Computed values

Calculations on CuZn2AlS4 in Pc with HSE yield a calculated least direct gap of 3.05 eV, a density of 3.75 g/cm³ and an energy above competing phases of 6 meV/atom. With HSE, we obtain for trigonal K2O8PrRbV2 in P-3m1, no. 164 (remark: 4f levels left out) a calculated least direct gap of 5.06 eV and a calculated band gap with spin-orbit coupling of 4.96 eV. Calculations on trigonal Li2Ni5O6 (lithium nickel oxide) in P-3m1, no. 164 with r2SCANh yield a calculated least direct gap of 4.15 eV, a density of 5.89 g/cm³ and an energy above competing phases of 27 meV/atom. Calculations on Cd2SbBr2 in P21/c with HSE yield a calculated least direct gap of 1.60 eV and a calculated band gap with spin-orbit coupling of 1.50 eV. As measured, GaP (P63mc) has a band gap of 2.19 eV (nanostructure, film, 10 K, photoluminescence excitation). Calculations on wurtzite GaP with HSE yield a calculated least direct gap of 2.17 eV. Calculations on RbK6Mo3O13 in P-1 with r2SCAN+U yield a calculated least direct gap of 2.04 eV. Calculations on KNaSr4Ti4Ta2N12 in P4/nmm with HSE yield a calculated least direct gap of 1.31 eV. With HSE, we obtain for Mg4Po3Se in I-42m a calculated least direct gap of 2.01 eV and a calculated band gap with spin-orbit coupling of 1.33 eV. With HSE, we obtain for monoclinic Ag2Al2S3Se in C2, no. 5 a calculated least direct gap of 2.90 eV, a calculated band gap with spin-orbit coupling of 2.88 eV, a density of 4.16 g/cm³ and an energy above competing phases of 4 meV/atom. Calculations on Zn4Se3S in P-43m with HSE yield a calculated least direct gap of 2.50 eV, a calculated band gap with spin-orbit coupling of 2.38 eV, a density of 4.93 g/cm³ and an energy above competing phases of 8 meV/atom. Calculations on trigonal PbV2O7 (lead vanadium oxide) in P-31c, no. 163 with HSE yield a calculated least direct gap of 3.84 eV. Experiment gives GeO2 (rutile, P42/mnm) a band gap of 4.6 eV (single crystal, spectroscopic ellipsometry) and an optical gap of 5.35 eV (direct-allowed transition). Experiment gives GeO2 (tetragonal, P42/mnm) a density of 6.239 g/cm³ (298 K). Calculations on alpha-PbO2-type GeO2 in Pbcn with HSE yield a calculated least direct gap of 4.07 eV, a calculated band gap with spin-orbit coupling of 4.07 eV, a density of 6.37 g/cm³ and an energy above competing phases of 39 meV/atom. Calculations on rhombohedral TlScSe2 (thallium scandium selenide) in R-3m, no. 166 with HSE yield a calculated least direct gap of 1.95 eV. With HSE, we obtain for hexagonal RbPt2IrSe6 (rubidium platinum iridium selenide) in P63/mcm, no. 193 a calculated least direct gap of 2.10 eV. In the lab, Li2MgSnSe4 (orthorhombic diamond-like, Pmn21) shows a band gap of 2.62 eV (powder, 300 K, UV-vis-NIR diffuse reflectance). With HSE, we obtain for monoclinic Li2MgSnSe4 (lithium magnesium tin selenide) in P2/m, no. 10 a calculated least direct gap of 0.84 eV and a calculated band gap with spin-orbit coupling of 0.45 eV. Calculations on trigonal HfO6SrTe in P312, no. 149 with HSE yield a calculated least direct gap of 4.75 eV and a calculated band gap with spin-orbit coupling of 4.61 eV. Calculations on NaSiSe2 in P2/c with HSE yield a calculated least direct gap of 2.68 eV and a calculated band gap with spin-orbit coupling of 2.65 eV. With HSE, we obtain for tetragonal Al2Se2Te in I41md, no. 109 a calculated least direct gap of 3.40 eV and a calculated band gap with spin-orbit coupling of 3.14 eV. With HSE, we obtain for monoclinic LiBaAl3N4 (lithium barium aluminum nitride) in Cm, no. 8 a calculated least direct gap of 3.21 eV. With r2SCAN+U, we obtain for cubic Cu2MoO4 (copper molybdenum oxide) in I-43d, no. 220 a calculated least direct gap of 2.69 eV. Calculations on monoclinic Ca2Hf3O10S2Sr4 in P21/c, no. 14 with HSE yield a calculated least direct gap of 4.06 eV. With HSE, we obtain for Heusler Ru2TaGa in Fm-3m a calculated least direct gap of 0.76 eV and a calculated band gap with spin-orbit coupling of 0.25 eV. Calculations on orthorhombic Pb3HfO8 (lead hafnium oxide) in Cmmm, no. 65 with HSE yield a calculated least direct gap of 1.67 eV, a calculated band gap with spin-orbit coupling of 1.65 eV, a density of 9.51 g/cm³ and an energy above competing phases of 30 meV/atom. Calculations on monoclinic FeN4Si2Zn in P21, no. 4 with HSE yield a calculated least direct gap of 3.72 eV. Calculations on K2NiF4-type Ca2GeO4 in I4/mmm, no. 139 with HSE yield a calculated least direct gap of 5.61 eV. With HSE, we obtain for rhombohedral Si2Sn3Te6 in R-3c, no. 167 a calculated least direct gap of 1.33 eV and a density of 5.26 g/cm³. With r2SCANh, we obtain for cubic La3Cu3Bi4 intermetallic in I-43d, no. 220 a calculated least direct gap of 0.76 eV, a density of 9.38 g/cm³ and an energy above competing phases of 7 meV/atom. With HSE, we obtain for Ga4Zr3O12 in C2/m a calculated least direct gap of 4.99 eV, a calculated band gap with spin-orbit coupling of 4.97 eV, a density of 5.34 g/cm³ and an energy above competing phases of 50 meV/atom. Calculations on rhombohedral LuBi3O6 (lutetium bismuth oxide) in R-3, no. 148 with HSE yield a calculated least direct gap of 3.58 eV and a calculated band gap with spin-orbit coupling of 3.17 eV. As measured, InSe (P63/mmc) has a band gap of 1.34 eV (as the energy of the lowest free exciton, at 17 K, by optical absorption, on a single crystal) and a band gap of 1.28 eV. Calculations on β-InSe with HSE yield a calculated least direct gap of 1.09 eV and a calculated band gap with spin-orbit coupling of 1.06 eV. Calculations on cubic Al2O12Se3 in P213, no. 198 with HSE yield a calculated least direct gap of 5.46 eV. With r2SCAN+rVV10, we obtain for rhombohedral Cs2NaLi3Bi2 intermetallic in R3m, no. 160 a calculated least direct gap of 0.26 eV.